{"formula": "Ti₂CN", "sg": "R3̄m", "xc": "r²SCAN", "a-axis lattice constant [angstrom]": 3.023, "cell length c [angstrom]": 14.86, "density ρ [g/cm^3]": 5.160, "average nearest-neighbor distance ⟨dNN⟩ [angstrom]": 2.136, "shortest interatomic distance [angstrom]": 2.133}
{"formula": "ordered Sc₀.₅Al₀.₅N", "sg": "P3m1", "case": "neutral scandium self-interstitial, 36-atom cell, chemical potentials of the pure elements", "xc": "LDA", "formation energy E_f [eV]": 4.93}
{"formula": "ordered Si₀.₅Ge₀.₅", "sg": "P3̄m1", "experiment": "Si0.5Ge0.5 (alloy, amorphous): optical gap = 1.43 eV (film, hydrogenated a-Si,Ge:H, about 50 at.% Ge, magnetron sputtered, Tauc plot)", "xc": "PBE0", "calculated largest Eg near the Fermi energy [eV]": 1.579, "calculated gap between the highest occupied and lowest unoccupied levels [eV]": 1.579}
{"formula": "orthorhombic SnSe", "sg": "Pnma", "case": "isolated sheet, thickness of 4 layers", "experiment": "SnSe (orthorhombic (GeS-type, Pnma)): electron affinity = 4.03 eV ((100) face, photoemission plus optical absorption)", "xc": "PBE", "electron affinity [eV]": 3.59}
{"formula": "hR6-CaSi₂", "case": "arsenic at the silicon position (site 1 of 2), sublattice concentration 1/16", "xc": "WC", "density of electronic states g(E) within roughly 0.4 eV on either side of the Fermi level [states/eV per atom]": 0.250}
{"formula": "MgAg2", "sg": "Fd-3m", "xc": "PBE", "density of electronic states g(E) within roughly 0.4 eV on either side of the Fermi level [states/eV per atom]": 0.396}
{"formula": "In2AlBO6", "sg": "R32", "xc": "PBE", "compression modulus [GPa]": 136}
{"formula": "In₅GaTe₂Se₄", "case": "isolated sheet", "xc": "AM05", "enthalpy of mixing from the two-dimensional end members In₅GaSe₆ and In₅GaTe₆ of the same structure type [meV/atom]": 9.402}
{"formula": "chalcopyrite ZnGeP₂", "sg": "I4̄2d", "experiment": "volume = 20.05 Å³/atom (diffraction)", "xc": "PET-OMat-S+D3(BJ) (machine-learned potential)", "mean atomic volume [Å³ per atom]": 19.7}
{"formula": "epsilon-CoSi", "case": "(001) surface plane, 4.4 Å thick film", "xc": "PBE", "surface energy σ [J m⁻²]": 1.87}
{"formula": "SrAlGe", "case": "(11-20) film, about 11 Å thick (on the ordered crystal's own axes), with Cu for the outermost Al", "xc": "PBEsol", "density of electronic states g(E) within roughly 0.2 eV on either side of the Fermi level [states/eV per atom]": 0.336}
{"formula": "CuAlPBr", "sg": "R3m", "xc": "LDA", "remark": "doubtful: it includes the strain energy of another functional's geometry", "formation energy per atom [eV per atom]": -0.19}
{"formula": "TiHfCN", "sg": "R3m", "case": "neutral nitrogen antisite on the carbon site, 28-atom cell, chemical potentials of the pure elements", "xc": "PET-OMat-S (machine-learned potential)", "formation energy E_f [eV]": -1.66}
{"formula": "CdHg2Zn3Se6", "sg": "Cm", "xc": "PBE", "a-axis lattice constant [angstrom]": 7.319, "unit-cell edge length b [angstrom]": 12.68, "cell length c [angstrom]": 7.375, "β (conventional cell) [degrees]": 109.3}
{"formula": "kesterite Ag₂ZnSiSe₄", "case": "(100) surface plane, 12.0 Å thick film", "xc": "MACE-MPA-0 (machine-learned potential)", "surface energy σ [J m⁻²]": 0.40}
{"formula": "ordered Mg₀.₈Zn₀.₂O", "sg": "C2/m", "xc": "PBEsol", "formation energy per atom [eV per atom]": -2.49}
{"formula": "Fe2CoPd", "sg": "P4/mmm", "case": "(110) surface, 7.8 Å film", "xc": "PBE", "surface energy σ [J m⁻²]": 1.99}
{"formula": "L12 Cu₃Au", "case": "(111) surface plane, 4.3 Å thick film", "xc": "WC", "surface energy σ [J m⁻²]": 1.70}
{"formula": "θ-TaN", "sg": "P6̄m2", "case": "(112̄0) surface plane, 8.9 Å thick film", "xc": "PBE", "average nearest-neighbor distance ⟨dNN⟩ [angstrom]": 2.163, "film thickness (nucleus to nucleus) [angstrom]": 7.203, "shortest interatomic distance [angstrom]": 2.067}
{"formula": "MnNiAlSi", "sg": "F4̄3m", "xc": "LDA", "calculated bandgap energy [eV]": 0.00}
{"formula": "ordered Ge₀.₅Si₀.₅O₂", "sg": "P2₁", "case": "neutral oxygen vacancy defect (site 2 of 4), 24-atom cell, chemical potentials of the pure elements", "xc": "PBE", "remark": "doubtful: it includes the strain energy of another functional's geometry", "formation energy E_f [eV]": 2.93}
{"formula": "Co₂ZrSi₂", "sg": "I4/mmm", "case": "(100) surface plane, 7.4 Å thick film", "xc": "PBE", "work function [eV]": 4.23}
{"formula": "ordered AlAs₀.₇₅P₀.₂₅", "sg": "P4̄3m", "xc": "GFN1-xTB (tight binding)", "compression modulus [GPa]": 69}
{"formula": "NiRuCuAl", "sg": "F4̄3m", "xc": "PBE", "a-axis lattice constant [angstrom]": 5.882}